Computed values

CuAuTe2Se2 in P2/c / HSE06 hybrid DFT / calculated smallest valence-to-conduction band separation at the same k-point: 0.60 eV / calculated electronic band gap Eg with SOC included: 0.20 eV
CaAg2(CO3)2 in R-3 / HSE06 hybrid DFT / calculated smallest valence-to-conduction band separation at the same k-point: 3.82 eV
beryllium diphosphide (BeP2) in C2/c / HSE06 hybrid DFT / calculated smallest valence-to-conduction band separation at the same k-point: 1.64 eV
Ba4In2Te2S5 in P4/mbm / HSE06 hybrid DFT / calculated smallest valence-to-conduction band separation at the same k-point: 2.94 eV
RbCu2TaS4 in Ama2 / HSE06 hybrid DFT / calculated smallest valence-to-conduction band separation at the same k-point: 3.17 eV / ρ_calc: 4.25 g cm⁻³ / formation energy ΔEcp relative to the most competing phases: -10 meV atom⁻¹
ZrSnO4 in Cmmm / PBE0 / calculated smallest valence-to-conduction band separation at the same k-point: 4.71 eV / calculated electronic band gap Eg with SOC included: 4.71 eV / ρ_calc: 6.10 g cm⁻³ / formation energy ΔEcp relative to the most competing phases: 35 meV atom⁻¹
AgIn2SbTe2 in I-4m2 / HSE06 hybrid DFT / calculated smallest valence-to-conduction band separation at the same k-point: 0.45 eV
InSbTe3 in Cmc21 / HSE06 hybrid DFT / calculated smallest valence-to-conduction band separation at the same k-point: 1.46 eV
orthoenstatite magnesium metasilicate / HSE06 hybrid DFT / calculated smallest valence-to-conduction band separation at the same k-point: 6.77 eV [observed: band gap 8.8 eV (enstatite, 300 K, normal-incidence specular reflectance)]
Rb2PbO3 in Cmc21 / HSE06 hybrid DFT / calculated smallest valence-to-conduction band separation at the same k-point: 2.75 eV
β-tantalum oxynitride in P21/c / HSE06 hybrid DFT / calculated smallest valence-to-conduction band separation at the same k-point: 3.40 eV / calculated electronic band gap Eg with SOC included: 3.16 eV / ρ_calc: 11.01 g cm⁻³ / formation energy ΔEcp relative to the most competing phases: -38 meV atom⁻¹ [observed: smallest direct gap 2.67 eV (powder, optical), band gap 2.37 eV (powder, optical)]
NaLaMgWO6 in C2/m / HSE06 hybrid DFT / calculated smallest valence-to-conduction band separation at the same k-point: 4.70 eV / calculated electronic band gap Eg with SOC included: 4.59 eV
BaCa2(AsO4)2 in R-3 / HSE06 hybrid DFT / calculated smallest valence-to-conduction band separation at the same k-point: 6.15 eV / ρ_calc: 4.64 g cm⁻³ / formation energy ΔEcp relative to the most competing phases: 29 meV atom⁻¹
RbCrSnS4 in Pm / HSE06 hybrid DFT / calculated smallest valence-to-conduction band separation at the same k-point: 2.38 eV
Ba2LaAg5Se6 in C2/m / HSE06 hybrid DFT / calculated smallest valence-to-conduction band separation at the same k-point: 2.10 eV
ordered In0.5Ga0.5N in I-42d / r²SCANh / calculated smallest valence-to-conduction band separation at the same k-point: 1.43 eV / calculated electronic band gap Eg with SOC included: 1.43 eV / ρ_calc: 6.68 g cm⁻³ / formation energy ΔEcp relative to the most competing phases: 35 meV atom⁻¹ [observed: In0.5Ga0.5N (alloy, wurtzite, P63mc): band gap 1.75 eV (film, 295 K, optical absorption)]
NdGaTe2 in R-3m / HSE06 hybrid DFT (remark: 4f levels left out) / calculated smallest valence-to-conduction band separation at the same k-point: 1.37 eV
ZnInAsTe in R3m / HSE06 hybrid DFT / calculated smallest valence-to-conduction band separation at the same k-point: 0.94 eV
SnSi2O6 in C2/c / HSE06 hybrid DFT / calculated smallest valence-to-conduction band separation at the same k-point: 5.06 eV / calculated electronic band gap Eg with SOC included: 4.95 eV
Na2Sr3P4 in P21/c / HSE06 hybrid DFT / calculated smallest valence-to-conduction band separation at the same k-point: 1.93 eV
Li2ThN2 in P-3m1 / HSE06 hybrid DFT / calculated smallest valence-to-conduction band separation at the same k-point: 3.46 eV
HfV2O6 in Pbcn / r²SCANh / calculated smallest valence-to-conduction band separation at the same k-point: 1.47 eV / ρ_calc: 6.86 g cm⁻³ / formation energy ΔEcp relative to the most competing phases: 14 meV atom⁻¹
Sr3Nb2O8 in R-3m / HSE06 hybrid DFT / calculated smallest valence-to-conduction band separation at the same k-point: 5.86 eV
Ca3Ge3V2O12 in Ia-3d / HSE06 hybrid DFT / calculated smallest valence-to-conduction band separation at the same k-point: 3.29 eV / calculated electronic band gap Eg with SOC included: 3.29 eV